Computed values

hafnium titanate [C2/m], (100) surface plane, 5.0 Å thick film by PBEsol => ionization potential 5.98 eV
PbMgCSe [R3m] by PET-OMat-S (machine-learned potential) => volume 23.6 Å³ per atom
AgCa [Cmcm], (010) surface plane, 17.1 Å thick film by r2SCAN => work function 2.72 eV
SnGeTe2 [Cm], (010) surface, 6.4 Å film by PBE => ionization potential 4.66 eV
CrTiSb₂ [P-3m1], (11-20) surface plane, 8.1 Å thick film by PBEsol => work function 4.40 eV
SnSi₂Ge₃ [P3m1] by r2SCAN => lattice constant a 4.054 Å, lattice constant c 9.976 Å
SiO2 [P1], N substituting for O (site 1 of 8), 1 in 16 by LDA (remark: doubtful: it includes the strain energy of another functional's geometry) => substitution energy 5.20 eV
copper indium oxide [R3m], (11-20) surface plane, 3.5 Å thick film by PBE => ionization potential 5.18 eV
B1 manganese monoxide, (001) surface plane, 6.5 Å thick film by optB88-vdW (remark: not the ground state) => density of states within about 0.2 eV of the Fermi level 0.359 states/eV per atom, spin polarisation near the Fermi level 13.67 %, largest spin moment on one atom 4.557 μB
Sc₇LuTe [P-6] by SevenNet-0 (machine-learned potential) => shear modulus (Hill average) 13.67 GPa, Young's modulus (Hill average) 38.24 GPa, highest zone-centre vibration of the computed cell 189.9 cm⁻¹, energy of mixing from Lu8Te and Sc8Te in the P-62m structure 7.872 meV/atom, Poisson's ratio (Hill average) 0.398, longitudinal speed of sound in a polycrystal 4.214 km/s
TiZr₂N₃ [I4/mmm], (001) surface plane, 20.3 Å thick film by PBEsol => work function 2.32 eV
manganese(II) selenate [Cmcm] by CHGNet 0.3.0 (machine-learned potential) => volume 13.9 Å³ per atom [measured: MnSeO4 (Pnma): volume 13.39 Å³/atom (diffraction)]
In₃AsSb₂ [I-4m2], (100) surface plane, 9.1 Å thick film by LDA => ionization potential 4.79 eV
CuPt-ordered GaInP₂ [R3m], (11-20) surface plane, 6.1 Å thick film by PBE => surface energy 0.64 J/m²
GaIn₂Se₂S [Cm], two-dimensional crystal, layer count 1 by PBE+D3 (remark: doubtful) => electron affinity 4.31 eV
ZrHfS₄ [P2/m] by PET-OMat-S+D3(BJ) (machine-learned potential) => formation energy -1.69 eV per atom
ZnMgGe₂O₆ [R3], neutral O vacancy (VO) (4-fold site), 40-atom supercell, referenced to the pure elements by MACE-MPA-0 (machine-learned potential) => formation energy 4.80 eV
NiFeP₄ [P2/m], (110) surface plane, 10.0 Å thick film by PBEsol (remark: doubtful) => surface energy 1.05 J/m²
Cu₃Ni [R-3m], (11-20) surface plane, 5.0 Å thick film by PBE => net magnetic moment 0.11 μB per atom
TaAsBr [R3m], two-dimensional crystal, layer count 1 by r2SCAN => density of states within about 0.2 eV of the Fermi level 1.012 states/eV per atom
sinoite (disilicon dinitride oxide), (110) surface plane, 9.4 Å thick film by PBE0 => computed smallest direct gap 6.096 eV
Cd3Zn3S5Se [P3m1], neutral Cd vacancy (site 2 of 3), 36-atom cell by r2SCAN (remark: doubtful: the moment doesn't fit the electron count, so bands are partly filled on this k-mesh) => computed widest gap near the Fermi level 1.621 eV, computed gap between filled and empty levels 0.000 eV
Cd₂Th [P6/mmm], (11-20) surface plane, 15.1 Å thick film by r2SCAN => mean distance to the nearest neighbour 3.067 Å, distance between the film's outermost nuclei 13.02 Å, shortest distance between two atoms 2.892 Å
AlB₃N₂P₂ [Cm] by PBEsol => volume 10.0 Å³ per atom
Co₂GeS₂Se [P2₁], (001) surface plane, 5.5 Å thick film by MACE-MPA-0 (machine-learned potential) => surface energy 0.64 J/m²
In₂SeS, Sb atom occupying a Se lattice site (SbSe) in a sheet, Sb doping level: 11.1% by PBEsol => height between the outermost atoms 5.767 Å, mean distance from the doped site to its 3 nearest neighbours 2.830 Å, change in area per atom -0.244 %
Ga₂NAs, film, in (11-20) orientation,, around 7 Å in thickness, indices relative to the ordered structure's axes, outermost As exchanged for P by PBEsol => electron affinity 4.48 eV
rock-salt niobium(IV) carbide [Fm-3m], (001) surface plane, 11.1 Å thick film by PBEsol => mean distance to the nearest neighbour 2.170 Å, distance between the film's outermost nuclei 9.010 Å, shortest distance between two atoms 2.089 Å
cadmium(II) oxide, film, in (001) orientation,, slab thickness of about 7 Å by PBEsol (remark: doubtful) => mean distance to the nearest neighbour 2.327 Å
GaIn₃N₄ [P3m1], neutral In vacancy (VIn) (site 1 of 3), 32-atom supercell, referenced to the pure elements by SevenNet-l3i5 (machine-learned potential) => formation energy 6.11 eV
hcp Tc [P63/mmc], (10-10) surface, 14.1 Å film by PET-OMat-S (machine-learned potential) => surface energy 2.55 J/m²
demicheleite-(I) (bismuth sulfide iodide), P atom occupying a S lattice site (PS), 1 of 8 replaced by PBE+D3 => net spin moment of the cell 0.998 μB, largest spin moment on one atom 0.254 μB